{"compound": "potassium zinc antimonide KZnSb", "space_group": "P-6m2", "system": "(0001) in-plane biaxial strain of +1.5%", "method": "DFT-PBEsol", "lowest optical phonon at the zone centre (negative if imaginary) [cm⁻¹]": 76.19, "mean lattice thermal conductivity at 300 K [W/(m K)]": 2.436, "lattice thermal conductivity across the c axis at 300 K [W/(m K)]": 3.297, "lattice thermal conductivity along the c axis at 300 K [W/(m K)]": 0.713, "mean lattice thermal conductivity at 300 K with a single isotope of each element [W/(m K)]": 2.466}
{"compound": "Al2InP2As", "space_group": "I-4m2", "method": "DFT (LDA)", "bulk modulus [GPa]": 79}
{"compound": "SiTaC2", "space_group": "R-3m", "method": "DFT-PBE", "formation energy [eV/atom]": 0.11}
{"compound": "CdBeSSe", "space_group": "P3m1", "method": "MACE-MPA-0 (machine-learned potential)", "shear modulus (Hill average) [GPa]": 22.85, "Young's modulus (Hill average) [GPa]": 60.57, "elastic constant C11 [GPa]": 72.28, "elastic constant C12 [GPa]": 38.64, "elastic constant C13 [GPa]": 45.16, "elastic constant C33 [GPa]": 147.2}
{"compound": "indium phosphide InP", "system": "(001) in-plane biaxial strain of +0.75%", "method": "GFN1-xTB (tight binding)", "energy relative to the unstrained cell [meV/atom]": 0.715, "mean in-plane stress, positive in tension [GPa]": 0.579}
{"compound": "hafnium tungsten silicide HfWSi", "space_group": "P3m1", "method": "DFT-r2SCAN", "elastic constant C13 [GPa]": 141.0, "elastic constant C33 [GPa]": 259.4, "elastic constant C44 [GPa]": 88.96, "Drude plasma energy (mean over directions) [eV]": 3.131, "Drude plasma energy (in the basal plane) [eV]": 3.433, "Drude plasma energy (along c) [eV]": 2.418}
{"compound": "Heusler Ga2IrLi", "method": "DFT-PBEsol", "bulk modulus [GPa]": 140}
{"compound": "Mo2GeSi3", "space_group": "P4mm", "method": "PET-MAD-S 1.6 (machine-learned potential)", "lowest optical phonon at the zone centre (negative if imaginary) [cm⁻¹]": 166.0}
{"compound": "rock salt RbCl", "space_group": "Fm-3m", "lab value": "shear modulus = 7.73 GPa (rock salt, 300 K, Hill average from single-crystal stiffnesses, ultrasonic pulse), Young's modulus = 21 GPa (cubic, polycrystal, 293 K), C11 = 36.3 GPa (295 K), C12 = 6.3 GPa (295 K), C44 = 4.7 GPa (single crystal, 300 K)", "method": "DFT-PBE", "shear modulus (Hill average) [GPa]": 7.70, "Young's modulus (Hill average) [GPa]": 19.59, "elastic constant C11 [GPa]": 32.16, "elastic constant C12 [GPa]": 5.41, "elastic constant C44 [GPa]": 5.23}
{"compound": "molybdenum aluminum nitride Mo2AlN", "space_group": "P6_3/mmc", "method": "DFT-PBEsol", "formation energy [eV/atom]": -0.30}
{"compound": "wurtzite BP", "space_group": "P6_3mc", "system": "at 4 gigapascals", "lab value": "BP (F-43m) at ambient pressure: density = 2.9 g/cm³", "method": "DFT-PBEsol", "lattice constant a [Å]": 3.155, "lattice constant c [Å]": 5.236, "density [g/cm³]": 3.073, "mean distance to the nearest neighbour [Å]": 1.938, "shortest distance from P to its first shell of neighbours [Å]": 1.938, "longest distance from P to its first shell of neighbours [Å]": 1.958}
{"compound": "D022 Al3Ti", "system": "(001) in-plane biaxial strain of -0.75%", "method": "DFT-PBE", "volume [Å³/atom]": 15.7}
{"compound": "Al3NP2", "space_group": "P3m1", "system": "biaxially strained by +1.6% in the (11-20) plane, cell otherwise fixed", "method": "DFT-PBEsol", "theoretical band gap [eV]": 0.00}
{"compound": "zinc oxide ZnO", "space_group": "F-43m", "lab value": "ZnO (hexagonal, P63mc): thermal conductivity = 54 W/(m K) (300 K, mean over crystal axes)", "method": "DFT-PBEsol", "mean lattice thermal conductivity at 300 K [W/(m K)]": 53.35, "mean lattice thermal conductivity at 300 K with a single isotope of each element [W/(m K)]": 59.93}
{"compound": "zinc-blende GaAs", "space_group": "F-43m", "system": "+0.75% shear strain between [110] and [001]", "lab value": "unstrained GaAs (F-43m): thermal conductivity = 46 W/(m K) (high resistivity)", "method": "PET-OMat-S+D3(BJ) (machine-learned potential)", "mean lattice thermal conductivity at 300 K [W/(m K)]": 35.52, "mean lattice thermal conductivity at 300 K with a single isotope of each element [W/(m K)]": 36.24}
{"compound": "calcium zinc nitride Ca2ZnN2", "space_group": "I4/mmm", "system": "at 8 gigapascals", "lab value": "Ca2ZnN2 (crystalline Ca2ZnN2, I4/mmm) at ambient pressure: smallest direct gap = 1.9 eV (powder)", "method": "HSEsol", "theoretical smallest direct gap [eV]": 2.038}